Simulation summary

Ga3PSb2 [Imm2], -2.4% biaxial strain in the (010) plane | r²SCAN+rVV10 | average volume per atom: 25 Å³/atom
skutterudite CeRu₄P₁₂, pressurized to 4 GPa | r²SCAN | calculated E_gap: 0.3 eV [experiment: CeRu4P12 (filled skutterudite, Im-3) at ambient pressure: optical gap 0.2 eV (optical)]
Ba2 O6 Ru1 Ti1 [Fm-3m] | GGA-PBE | formation energy per atom: -2.4 eV per atom
sillimanite (Al₂SiO₅), uniaxial [001] strain of +1% | PET-MAD-S 1.6 (machine-learned potential) | strain-induced change in total energy: 0.752 meV per atom | uniaxial tensile stress (negative in compression): 2.345 GPa
wurtzite AlN | HSEsol | calculated E_g^dir: 5.364 eV [experiment: band gap 6.28 eV (wurtzite, 300 K)]
Ni3 O5 Zn2 [R-3m], magnetic ordering: ferromagnetic | GGA-PBE | a-axis length: 3.026 Å | c-axis lattice parameter: 36.84 Å | density: 6.598 g/cc | mean NN distance: 2.132 Å
Ge2SeTe [R-3m] | GGA-PBEsol (remark: doubtful: the gap is so narrow that the bands may be crossed or inverted) | calculated E_g^dir: 0.065 eV
TaTi3Si4 [Pmmm], +3% uniaxial strain along [100] | GGA-PBEsol | calculated E_gap: 0.0 eV
Br1 N1 Re1 [P-6m2] | GGA-PBE | N(E) within ~0.2 eV of E_F: 0.645 states/eV per atom
h-GaTe | PBEsol+D3 | average volume per atom: 29 Å³/atom [experiment: GaTe (C2/m): volume 29.94 Å³/atom (diffraction)]
TiCo [Pm-3m], -1.5% biaxial strain in the (001) plane | LDA (remark: not the ground state; doubtful) | total magnetic moment per atom: 0.0 Bohr magnetons per atom
Au2 Ni1 Sn1 [C2/m], pressurized to 0.5 GPa | GGA-PBEsol | N(E) within ~0.2 eV of E_F: 0.633 states/eV per atom | average electron speed at the Fermi level: 5.158 10⁵ m/s
Cl6 Lu1 Sm1 [P-6] | GGA-PBEsol | formation energy per atom: -2.2 eV per atom
Co1 Ni2 Ru1 Si8 [R-3m] | MACE-MPA-0 (machine-learned potential) | elastic constant C44: 44.97 GPa | ν_VRH: 0.392 | longitudinal acoustic velocity (polycrystalline average): 6.596 km s⁻¹ | v_t (polycrystal): 2.779 km s⁻¹ | θ_D^el: 390.8 K
WMo3N4 [P2/m], +3% uniaxial strain along [010], other dimensions held | GGA-PBE | calculated E_gap: 0.0 eV
ordered In₀.₂₅Ga₀.₂₅Al₀.₅P [P3m1], -1.5% (0001) biaxial strain | GFN1-xTB (tight binding) | strain-induced change in total energy: 4.774 meV per atom | avg. in-plane stress (+ = tension): -2.281 GPa
Ti1 W1 [P2₁/m] | EAM (force field) (remark: without LO-TO splitting) | highest phonon wavenumber at q = 0 (without LO–TO splitting): 308 1/cm
AuNiSe2 [Amm2], at 1.5 GPa | GGA-PBEsol | N(E) within ~0.4 eV of E_F: 0.714 states/eV per atom
zinc-blende SiGe [F-43m], +1% uniaxial strain along [111] | GFN1-xTB (tight binding) | hole effective mass m_h* harmonically averaged over directions: 0.207 m_e | strain-induced change in total energy: 0.778 meV per atom | uniaxial tensile stress (negative in compression): 1.177 GPa
O5 Ta2 [Pmmn] | HSE06@PBE | calculated E_gap: 4.1 eV [experiment: O5 Ta2 (phase not stated): band gap 4.1 eV (approximate value)]
CoCu3 [R-3m], -1.5% biaxial strain in the (11-20) plane | GGA-PBEsol | N(E) within ~0.2 eV of E_F: 0.662 states/eV per atom | average electron speed at the Fermi level: 4.206 10⁵ m/s | DOS spin polarization near E_F: -50.00 % | largest local spin magnetic moment μ_spin: 1.537 Bohr magnetons | strain-induced change in total energy: 4.859 meV per atom | avg. in-plane stress (+ = tension): -4.765 GPa
Ga1 Ir4 Sr2 Zr2 [C2/m] | LDA (VWN) | N(E) within ~0.2 eV of E_F: 0.589 states/eV per atom
CdZnS2 [P63mc] | GGA-PBEsol | hole effective mass m_h* harmonically averaged over directions: 0.374 m_e
Co3 Ir1 [Pmm2] | SevenNet-0 (machine-learned potential) | average volume per atom: 12 Å³/atom
Nb2Se5 [Pbam], at 2 GPa | LDA (remark: doubtful: it includes the strain energy of another functional's geometry) | relative enthalpy ΔH vs. the I4/mmm polymorph: -358.5 meV per atom
Mg1 O6 W1 Zn2 [I4/m] | r²SCAN | average electron effective mass: 0.34 m_e
Co1 Cu1 O6 Sr2 [P4/mmm] | GGA-PBE | calculated E_gap: 0.0 eV
O6 Pb1 Sr1 Ti2 [P4mm], uniaxial [110] strain of +1.5% | WC | hole effective mass m_h* harmonically averaged over directions: 1.481 m_e | strain-induced change in total energy: 2.166 meV per atom | uniaxial tensile stress (negative in compression): 3.853 GPa
Li [Fm-3m] | MS2 | average volume per atom: 20 Å³/atom [experiment: volume 21.35 Å³/atom (diffraction)]
Ba2 Cu3 O7 Sc1 [Pmmm], pressurized to 8 GPa | GGA-PBEsol | a-axis length: 3.695 Å | length of lattice vector b: 3.786 Å | c-axis lattice parameter: 11.11 Å | density: 6.645 g/cc | mean NN distance: 2.024 Å
Au5Sn [R32], +1.5% biaxial strain in the (0001) plane | GGA-PBE | N(E) within ~0.2 eV of E_F: 0.308 states/eV per atom
O6 Pb2 Sb1 Ta1 [P4/mmm], pressurized to 8 GPa | LAK | average volume per atom: 14 Å³/atom